Computed values

SnInPt2Ba2Ge4 (P4mm, tetragonal), superlattice, 2/2 stacking by HISS → density of states within about 0.4 eV of the Fermi level 0.283 states/eV per atom
Zr-Ta-Al compound ZrTa3Al2 (Fmm2, orthorhombic) by LAK → density of states within about 0.4 eV of the Fermi level 0.475 states/eV per atom
wurtzite germanium carbide (P6_3mc, hexagonal) by HSE06 → volume 11.8 Å³/atom
Fe3AlGe2 (iron aluminum germanide) (P4/mmm, tetragonal) by r2SCAN → theoretical band gap 0.00 eV
Ca2Mg4Se3S3 (P2/c), 2 + 2 superlattice by r2SCAN → volume 20.8 Å³/atom
Ga3AgAsPSe2 (Pmm2, orthorhombic), superlattice, 3/3 stacking by PET-MAD-S 1.6 (machine-learned potential) → volume 23.2 Å³/atom
MgCaGeSiN4 (I-4, tetragonal), superlattice, 1/1 stacking by revTPSS → mean electron effective mass 0.28 m_e
AgGaSeS (Pmm2), 3 + 3 superlattice by HSE06 → theoretical band gap 1.13 eV; vs measured: AgGaSeS (alloy, I-42d): band gap = 2.33 eV (nanostructure, UV-vis absorption edge extrapolation)